Crystal	Symmetry	System	Theory	Result	expt.
Sr4YTe5	#87	neutral yttrium on the tellurium site (YTe) (next to 4 Sr and 2 Y), simulation box of 30 atoms	DFT (PBEsol)	density of states within about 0.4 eV of the Fermi energy 0.575 states/eV per atom	-
BaSi2	P6/mmm	-	OFR2	density of states within about 0.4 eV of the Fermi energy 0.524 states/eV per atom	-
Nb4O5	#137	substitutional nitrogen impurity at the oxygen site (NO) (site 1 of 2), x_N = 5%	DFT (PBEsol)	density of states within about 0.4 eV of the Fermi energy 0.341 states/eV per atom	-
orthorhombic perovskite NaFeF3	-	-	DFT (PBEsol)	density of states within about 0.4 eV of the Fermi energy 0.634 states/eV per atom; spin polarization ratio near the Fermi energy -99.99 %; highest spin magnetic moment among all atomic sites 3.510 μ_B	ordered moment = 4.242 μB (for Fe, powder neutron diffraction)